The (11-20) surface of MgZnSSe (space group P3m1) (6.0 Å film) was studied in PET-MAD-S 1.6 (machine-learned potential), where its specific surface energy equals 0.46 J m⁻².
iron platinum antimonide (FePtSb) (space group P$\bar{6}$2m, #189) was studied in r2SCAN, where its density of states N(E) averaged over approximately E$_F$ ± 0.4 eV equals 0.678 states/eV per atom, its spin polarisation in the vicinity of the Fermi level equals -46.49 % and its highest spin magnetic moment among all atomic sites equals 2.959 Bohr magnetons.
Within PBE, AlB$_4$P$_5$ (space group Cm, #8) is found to have an a-axis lattice constant of 11.10 Å, a cell length b of 3.323 Å and a cell length c of 8.254 Å.
scandium indium oxide (ScInO$_3$) (space group C2/m, #12) was studied in PBE, where its mean atomic volume equals 13.0 Å3/atom.
Within PBEsol, BeZn$_3$S$_3$Se (space group Cm, #8) is found to have a theoretical band gap of 1.92 eV.
The neutral point defect V$_{\mathrm{Al}}$ (site 1 of 2) in indium gallium aluminum nitride (InGa$_3$Al$_2$N$_6$) (space group Cm, #8) (36-atom cell) was studied in PBE+D3, where its theoretical largest spacing between adjacent energy levels near the Fermi level equals 1.313 eV and its theoretical energy gap between occupied and unoccupied states equals 0.000 eV.
Within SevenNet-l3i5 (machine-learned potential), the (111) facet of L12 LiAu$_3$ (6.9 Å film) is found to have a specific surface energy of 0.59 J m⁻².
Within PBE, the (010) surface of InGa2Sb3 (space group Imm2) (20.2 Å film) is found to have an ionisation energy of 4.46 eV.
Within r2SCAN, potassium silver vanadium sulfide (K$_2$AgVS$_4$) (space group Fddd, #70) is found to have an a-axis lattice constant of 5.791 Å, a cell length b of 13.02 Å, a cell length c of 22.29 Å, a density ρ of 2.888 g/cm³, a mean nearest-neighbour distance of 2.490 Å and an average distance between V and its 4 nearest neighbours of 2.171 Å. As measured, it has a = 5.807, b = 12.939, c = 22.296 Å (diffraction, on the paper's own axes).
The (100) facet of Ni$_2$MnGa intermetallic (space group I4/mmm, #139) (5.6 Å film) was studied in PBEsol, where its mean nearest-neighbour distance equals 2.439 Å, its geometric slab thickness excluding atomic radii equals 3.942 Å and its minimum atomic pair distance r$_{min}$ equals 2.360 Å.
Zr$_3$ScB$_2$C$_4$ (space group Amm2, #38) was studied in LAK (remark: doubtful: it includes the strain energy of another functional's geometry), where its enthalpy of mixing ΔH$_{mix}$ from the I4/mmm end members Sc$_2$BC$_2$ and Zr$_2$BC$_2$ equals -21.12 meV per atom.
Within PBE+D3(BJ), the (100) facet of SnSiO$_4$ (space group P2$_1$, #4) (4.6 Å film) is found to have a theoretical direct band gap of 2.841 eV.